C12H8N2O4S2 [C2/c] by DFT-HSE06 => calculated band gap 3.14 eV
Th2CBr3 [C2/m] by r2SCAN+rVV10 => calculated band gap 0.21 eV
pyrite-type MgTe$_2$ [Pa$\bar{3}$, cubic] by DFT-HSE06 => calculated band gap 1.82 eV
triclinic C$_3$H$_4$ON$_2$S [P$\bar{1}$, triclinic] by r2SCAN+rVV10 => calculated band gap 2.94 eV
monoclinic Ag$_2$ZnS$_4$C$_4$N$_4$ [C2/c, monoclinic] by DFT-HSE06 => calculated band gap 4.26 eV
cassiterite (SnO$_2$) by GW (G0W0@r2SCAN) => calculated band gap 3.31 eV; vs experiment: band gap 3.6 eV (n-type)
trigonal C$_6$H$_{15}$SSb [P31c, trigonal] by DFT-HSE06 => calculated band gap 4.92 eV
tetragonal CdCu$_2$SiSe$_4$ [I$\bar{4}$2m, tetragonal] by DFT-HSE06 => calculated band gap 1.52 eV
triclinic PuC$_{10}$O$_2$N$_2$H$_{10}$Cl$_4$ [P$\bar{1}$, triclinic] by DFT-HSE06 => calculated band gap 3.06 eV
cubic Zn$_2$Ni$_6$C [Fm$\bar{3}$m, cubic] by DFT-HSE06 => calculated band gap 0.00 eV
CaBe2Ge2-type Pd$_2$SrSb$_2$ by DFT-HSE06 => calculated band gap 0.00 eV; vs experiment: band gap 0 eV (CaBe2Ge2 type, a metal, no gap)
monoclinic AlScBa$_2$O$_5$ [Cm, monoclinic] by DFT-HSE06 => calculated band gap 3.31 eV
rhombohedral Mn$_3$Ni$_3$S$_8$ [R$\bar{3}$m, rhombohedral] by DFT-HSE06 => calculated band gap 0.00 eV
rhombohedral CsHf$_2$As$_3$O$_{12}$ [R$\bar{3}$c, rhombohedral] by DFT-HSE06 => calculated band gap 6.48 eV
triclinic C$_{17}$H$_{12}$N$_2$O [P$\bar{1}$, triclinic] by r2SCAN+rVV10 => calculated band gap 2.13 eV
C6H2BrF3 [Pc] by DFT-HSE06 => calculated band gap 5.27 eV
tetragonal ordered In$_{0.5}$Ga$_{0.5}$N [I$\bar{4}$2d, tetragonal] by DFT-HSE06 => calculated band gap 1.50 eV; vs experiment: In0.5Ga0.5N (alloy, wurtzite, P63mc): band gap 1.75 eV (film, 295 K, optical absorption)
hexagonal CoFeAs [P$\bar{6}$2m, hexagonal] by DFT-HSE06 => calculated band gap 0.00 eV
monoclinic Ti$_5$ZrC$_6$ [C2/m, monoclinic] by DFT-HSE06 => calculated band gap 0.00 eV
monoclinic KGeAsTe$_3$ [P2$_1$/m, monoclinic] by r2SCAN+rVV10 => calculated band gap 0.81 eV
trigonal TiAgKBr$_6$ [P$\bar{3}$1c, trigonal] by DFT-HSE06 => calculated band gap 2.08 eV
Ag2CdF4 [Cmmm] by DFT-HSE06 => calculated band gap 2.36 eV
monoclinic NpLiRbBr$_5$ [C2/c, monoclinic] by DFT-HSE06 => calculated band gap 3.79 eV
orthorhombic Rb$_2$S$_2$ [Immm, orthorhombic] by DFT-HSE06 => calculated band gap 2.76 eV
monoclinic WTl$_2$RbF$_6$ [C2/m, monoclinic] by DFT-HSE06 => calculated band gap 1.50 eV
CoAs [P63/mmc] by DFT-HSE06 => calculated band gap 0.00 eV; vs experiment: CoAs (Pnma): band gap 0 eV (a metal, no gap)
WMo2O8 [C2/m] by DFT-HSE06 => calculated band gap 0.48 eV
rhombohedral Cs$_3$B$_{12}$H$_{12}$Br [R$\bar{3}$m, rhombohedral] by DFT-r2SCAN => calculated band gap 5.40 eV
SrCaCu2F8 [I-4] by DFT-HSE06 => calculated band gap 5.14 eV
tetragonal RuTaY$_2$Si$_2$ [P$\bar{4}$m2, tetragonal] by DFT-r2SCAN => calculated band gap 0.00 eV
Tl4Y3US8 [R-3m] by DFT-HSE06 => calculated band gap 1.06 eV
CuAuNb2S4 [P-3m1] by DFT-HSE06 => calculated band gap 0.37 eV